Calculated properties

* Zr3ZnP [Cmcm]: rVV10+SOC formation energy per atom -0.63 eV per atom
* VNi3 [P63/mmc]: PBEsol formation energy per atom -0.25 eV per atom
* K2PdSe2 [Cmc21]: r2SCAN formation energy per atom -1.04 eV per atom
* Cr2In4SeS7 [Cm]: r2SCAN formation energy per atom -0.81 eV per atom
* NbW2MoS8 [#6], 2D sheet, layer number N = 1: r2SCAN (remark: doubtful: it includes the strain energy of another functional's geometry) formation energy per atom -1.00 eV per atom
* KBiO2 [C2/c]: r2SCAN formation energy per atom -1.49 eV per atom
* Li2CuAgO4 [Pmm2]: SevenNet-l3i5 (machine-learned potential) formation energy per atom -0.81 eV per atom
* MgLaYAg [#99]: r2SCAN formation energy per atom -0.21 eV per atom
* HfZrZn4 [#71]: PBEsol formation energy per atom -0.29 eV per atom
* marcasite FeS2 [Pnnm]: MS1 (remark: doubtful: it includes the strain energy of another functional's geometry) formation energy per atom -0.57 eV per atom; vs experiment: formation enthalpy = -169.5 kJ/mol (marcasite, 298.15 K)
* C54-TiSi2: vdW-DF2 (remark: doubtful: it includes the strain energy of another functional's geometry) formation energy per atom -0.12 eV per atom; vs experiment: formation enthalpy = -170.9 kJ/mol (powder, high-temperature calorimetry)
* SrZrPt2 [#123]: PBEsol formation energy per atom -0.88 eV per atom
* Li3PS4 [#121]: r2SCAN formation energy per atom -1.10 eV per atom
* V5Ru2 [#12]: BLYP (remark: doubtful: it includes the strain energy of another functional's geometry) formation energy per atom -0.29 eV per atom
* Mg2MoWSe8 [P2]: BLYP (remark: doubtful: it includes the strain energy of another functional's geometry) formation energy per atom -0.48 eV per atom
* Li4Ba2SrCaP4 [#12]: LDA (remark: doubtful: it includes the strain energy of another functional's geometry) formation energy per atom -1.02 eV per atom
* PdPt5Cu4 [#10]: r2SCAN (remark: doubtful: it includes the strain energy of another functional's geometry) formation energy per atom -0.07 eV per atom
* Sc4AgZn [#123]: LDA (remark: doubtful: it includes the strain energy of another functional's geometry) formation energy per atom -0.19 eV per atom
* L12 MgPt3: LDA (remark: doubtful: it includes the strain energy of another functional's geometry) formation energy per atom -0.57 eV per atom; vs experiment: formation enthalpy = -178 kJ/mol, or -0.4612 eV/atom (powder, 298 K, solution calorimetry in tin)
* SnGeSSe3 [#11]: r2SCAN+D3(BJ) formation energy per atom -0.33 eV per atom
* NbTeSe [#8]: r2SCAN+D3(BJ) formation energy per atom -0.74 eV per atom
* Cu3Ag3Sn2Sb2 [#6]: AM05 (remark: doubtful: it includes the strain energy of another functional's geometry) formation energy per atom 0.06 eV per atom
* LuPdAl [#189]: r2SCAN formation energy per atom -0.91 eV per atom
* BaAs2Te2Se6 [#2]: r2SCAN+SOC (remark: doubtful: it includes the strain energy of another functional's geometry) formation energy per atom -0.43 eV per atom
* ZrCuSi2 [#129]: PBEsol formation energy per atom -0.61 eV per atom
* Sr4Au6AlGa [Fmm2]: BEEF-vdW (remark: doubtful: it includes the strain energy of another functional's geometry) formation energy per atom -0.68 eV per atom
* BeZn2SeTe2 [P3m1]: r2SCAN+SOC (remark: doubtful: it includes the strain energy of another functional's geometry) formation energy per atom -0.61 eV per atom
* Ba2TiO4 [#14]: r2SCAN+rVV10 (remark: doubtful: it includes the strain energy of another functional's geometry) formation energy per atom -3.34 eV per atom; vs experiment: formation enthalpy = -2233.4 kJ/mol (monoclinic, 298 K)
* Tl5InS4 [#12], 2D sheet, layer number N = 1: rev-vdW-DF2 formation energy per atom -0.39 eV per atom
* BaBi2F12 [P-1]: PBEsol+D3(BJ) (remark: doubtful: it includes the strain energy of another functional's geometry) formation energy per atom -2.29 eV per atom
* Hf4TiW [Amm2]: WC formation energy per atom 0.10 eV per atom
* Ta2Ru [P4/mmm]: LDA (remark: doubtful: it includes the strain energy of another functional's geometry) formation energy per atom -0.23 eV per atom